According to MACE-MPA-0 (machine-learned potential), Mg₂O₄Pt (space group Cmmm, no. 65) has a GH of 54.92 GPa, a Young's modulus (Voigt–Reuss–Hill average) of 141.1 GPa, a Poisson's ratio (Voigt–Reuss–Hill average) of 0.284, a polycrystalline longitudinal elastic wave velocity vl of 5.362 km/s, an aggregate shear-wave velocity VS of 2.943 km/s and a Debye temperature derived from elastic moduli of 432.6 K.

At the DFT-LDA level, Al2SSe2 (space group C2/m) (remark: doubtful: it includes the strain energy of another functional's geometry) shows an energy per atom referenced to the Imm2 structure of 2.05 meV per atom.

According to DFT-LDA, Al₄As₂PSb (space group R3m, no. 160) has a volume per atom of 23 Å^3/atom.

In the lab, SrGa2Te4 (Cccm) shows a volume of 32.54 Å³/atom (diffraction). At the GGA-PBEsol level, SrGa2Te4 (space group I422) shows a volume per atom of 32 Å^3/atom.

At the r²SCAN level, BePbSb2 (space group I-42d) shows a density of electronic states g(E) within roughly 0.2 eV on either side of the Fermi level of 0.099 states/eV per atom.

As measured, unstrained PtV3 (Pm-3n) has a volume of 13.95 Å³/atom (diffraction). According to r²SCAN, A15 PtV₃ (+1.6% equibiaxial strain in (001)) has a volume per atom of 14 Å^3/atom.

At the vdW-DF2 level, Cu₂InSiSr₂ (space group P4mm, no. 99) shows a volume per atom of 26 Å^3/atom.

According to rev-vdW-DF2, InTa₃ (space group P4/mmm, no. 123) (remark: without LO-TO splitting) has a highest Γ-point phonon frequency of 180 cm-1.

According to PET-OMAD-S (machine-learned potential), In₃P₂Sb (space group I-4m2, no. 119) (under 2 GPa pressure) has a volume per atom of 27 Å^3/atom.

According to GGA-PBEsol, CNi₆Zn₂ (space group Fm-3m, no. 225) (remark: without LO-TO splitting) has a highest Γ-point phonon frequency of 701 cm-1.

At the MACE-MPA-0 (machine-learned potential) level, As₂CuO₂Y₂Zn (space group P-4m2, no. 115) shows a volume per atom of 17 Å^3/atom.

At the DFT-LDA level, Al2BiPTe4 (space group P2/m) shows a density of electronic states g(E) within roughly 0.2 eV on either side of the Fermi level of 0.434 states/eV per atom.

At the GGA-PBEsol level, AlB₂N₂P (space group I-4m2, no. 119) (ε_[001] = +3%, uniaxial) shows a volume per atom of 9 Å^3/atom.

According to HSE, F₆GaSb (space group R-3, no. 148) has a minimum optical phonon frequency ω_min at the Γ point (imaginary modes negative) of 67.15 cm-1.

According to PET-OMat-S (machine-learned potential), CIrV₂ (space group R3m, no. 160) (ε_[11-20] = -0.5%, uniaxial) has a volume per atom of 12 Å^3/atom.

According to HSE, Mn2FeGa (space group F-43m) (-2% biaxial strain in the (001) plane) has a calculated band gap of 0.0 eV.